* TeO<sub>2</sub> (No. 19): the Bethe-Salpeter equation for an X-ray absorption spectrum (on r²SCAN's bands) BSE-calculated cross-section σ at the first peak of the oxygen K-edge NEXAFS spectrum 2.63 Mb
* CsNb<sub>3</sub>O<sub>8</sub> (No. 63), (010)-oriented surface: r2SCAN E<sub>vac</sub> − E<sub>VBM</sub> 4.98 eV
* Ag6TeO12 (R-3): HSE06 calculated lowest direct bandgap 1.20 eV
* Th4CN3 (Pm-3m): r2SCAN compression modulus 177 GPa
* AgNbO3 (R3c): r²SCAN+rVV10 mean atomic volume 12.1 Å3/atom [measured: AgNbO3 (Pbcm): volume = 12.15 Å³/atom (292 K, diffraction)]
* WBO<sub>4</sub> (No. 141): r2SCAN density ρ 8.09 g/cm3, energy above the lowest-energy combination of other phases 104 meV atom⁻¹, cohesion energy 6.52 eV/atom
* AgMgBe2AlTe5 (P1): ensemble Monte Carlo (on r²SCAN's valleys corrected by HSE06) electron v<sub>d</sub> (100 kV/cm) 0.76 10⁷ cm/s
* Ca<sub>3</sub>YO<sub>4</sub> (No. 139), (100)-oriented surface: r2SCAN E<sub>vac</sub> − E<sub>F</sub> 3.14 eV
* KGaSb<sub>4</sub> (No. 62), temperature: 600, bands: hse06, carriers: electrons, doping: 19: phonons at Γ and the response to a field (r²SCAN+rVV10) ε<sub>s</sub> (AMSET input) 13.7, polar phonon effective energy ħω_eff 16 meV
* MgZnAl<sub>2</sub>Sb<sub>2</sub>Te<sub>2</sub> (No. 156): r2SCAN formation energy per atom -0.37 eV/atom
* In5Ta5O4(CN2)F20 (P2), no spin: HSE06 calculated E<sub>g</sub> 3.71 eV
* LiPtSbS<sub>3</sub> (No. 19): r²SCAN+rVV10 formation energy per atom -0.70 eV/atom
* K<sub>4</sub>Zn<sub>2</sub>Sn<sub>12</sub>Ge<sub>9</sub> (No. 131), (210)-oriented surface: r2SCAN (remark: may be polar) surface energy σ 0.67 J m-2
* CoAl<sub>2</sub>BO<sub>6</sub> (No. 62): r²SCAN+U formation energy per atom -2.64 eV/atom
* ErWB4 (P6/mmm): r2SCAN (remark: without scattering by electrons; metallic, and in good metals electrons carry most of the heat; the lattice part leaves out scattering by electrons, so may be too high) κ<sub>lat</sub> along the a axis at 300 K from the phonon Boltzmann equation in r2SCAN 50.92 W/m·K, lattice thermal cond. κ<sub>latt</sub> ∥ b (T = 300 K, r2SCAN, Boltzmann eq.) 50.92 W/m·K, κ<sub>L</sub>,c(300 K) from DFT (r2SCAN) + phonon BTE 23.93 W/m·K, mean κ<sub>lat</sub> at 300 K with no phonon–isotope scattering (r2SCAN phonon BTE) 50.90 W/m·K, lattice thermal conductivity along the most conductive direction at 300 K (BTE, r2SCAN) 50.92 W/m·K
* YZnGa2 (Cmcm), (131) surface: r2SCAN surface energy σ 1.06 J m-2
* GdCuO<sub>2</sub> (No. 62): HSE06 calculated E<sub>g</sub> 3.66 eV
* K₃Pb₅ThF₁₇ (potassium lead thorium fluoride) (P1), (310) face: r2SCAN surface energy σ 0.37 J m-2
* Sr<sub>4</sub>Ti<sub>3</sub>Nb<sub>2</sub>O<sub>15</sub> (No. 166), (11-26)-oriented surface: r2SCAN (remark: perhaps lowered by a distortion) surface energy σ 1.27 J m-2
* cubic SrCuO<sub>3</sub>: r2SCAN difference in reflectivity between polarization directions at a wavelength of 555 nm 0 points
* PdPtS2 (P42/m), (101) surface: r2SCAN surface energy σ 1.06 J m-2
* DyMg<sub>2</sub>Rh<sub>3</sub> (No. 139): r2SCAN mean atomic volume 16.4 Å3/atom
* Cs<sub>6</sub>ZnTl<sub>6</sub>Ge<sub>6</sub> (No. 166), (0001)-oriented surface: r2SCAN E<sub>vac</sub> − E<sub>VBM</sub> 2.63 eV
* ordered Cd<sub>0.25</sub>Zn<sub>0.75</sub>S (No. 215), temperature: 300: Boltzmann equation in PET-MAD, on a structure that the potential relaxed and DFT didn't coherence (tunnelling) conductivity normalised to total κ<sub>L</sub> at 300 K (BTE, MLIP force constants) 2.00 %, 4-phonon scattering normalised by total scattering for heat-transporting modes at 300 K (phonon Boltzmann equation, MLFF) 19.0 %, Λ at κ<sub>cum</sub>/κ<sub>L</sub> = 0.5 (MLP-based phonon BTE, 300 K) 202.3 nm, κ<sub>L</sub> along a at 300 K (MLIP, BTE) 14.10 W/m·K, bb component of the lattice thermal conductivity tensor at 300 K (BTE with MLIP force constants) 14.10 W/m·K, lattice thermal conductivity κ<sub>L</sub> in the c direction at 300 K from the phonon BTE with a machine learning interatomic potential 14.10 W/m·K
* Ag<sub>2</sub>BeSiO<sub>4</sub> (No. 1), temperature: 300: HSE06 lattice thermal conductivity (LTC) along the highest-LTC direction, HSE06-BTE, 300 K 2.35 W/m·K, average lattice thermal conductivity without isotope scattering at 300 K from the Boltzmann transport equation using HSE06 2.19 W/m·K, relative contribution of four-phonon processes to the scattering of heat-carrying modes at 300 K, from the Boltzmann transport equation with HSE06 19.0 %, phonon MFP at 50% of cumulative κ<sub>L</sub> at 300 K from the HSE06 Boltzmann transport equation 22.4 nm, κ<sub>L</sub> along a at 300 K (HSE06, BTE) 2.35 W/m·K, lattice thermal conductivity κ<sub>b</sub> at 300 K from HSE06 BTE calculations 2.17 W/m·K
* AlTi<sub>2</sub>O<sub>4</sub> (No. 227): r2SCAN principal plasma energy ratio ħω_p,mid/ħω_p,max 1, solar absorptance α<sub>s</sub> (flat surface) 52 %, light transmittance τ<sub>v</sub> of a layer of thickness 10 nm under daylight illumination 79 %, localized surface plasmon resonance quality factor −ε<sub>1</sub>/ε<sub>2</sub> at 633 nm 1.01, reflectance at 633 nm 55 %, imaginary part of the interband dielectric function averaged over 800–2500 nm 22.0
* TiMoS<sub>4</sub> (No. 164), temperature: 300, bands: hse06, doping: 20: r²SCAN's bands fitted to HSE06's (with spin-orbit coupling) HSE06+SOC band gap of the bands used (negative for band overlap) -0.13 eV
* Mg<sub>2</sub>SnGeN<sub>4</sub> (No. 31): DD-r²SCANH with spin-orbit coupling DD-r²SCANH E<sub>g</sub>(min. direct) − E<sub>g</sub>(fundamental) 0.00 eV
* WB<sub>2</sub> (No. 166): optB86b-vdW calculated E<sub>g</sub> 0.00 eV [measured: WB2 (P63/mmc): band gap = 0 eV (metallic, no gap)]
* Ba<sub>3</sub>Mg<sub>2</sub>As<sub>2</sub>F<sub>4</sub> (No. 139), wavelength: 193: HSE06 with independent particles, at long wavelengths zero-frequency refractive index n(0) from HSE06 bands in the IPA 2.21, HSE06 independent-particle birefringence in the long-wavelength limit 0.094
* Zn2Sc2O5 (R3m): DD-RSH-CAM with spin-orbit coupling calculated difference between the lowest direct and fundamental band gaps (E<sub>dir</sub> − E<sub>g</sub>) in DD-RSH-CAM 0.00 eV
* HgSe (No. 63): r²SCAN+D4 mean atomic volume 29.7 Å3/atom [measured: HgSe (F-43m): volume = 28.15 Å³/atom (diffraction)]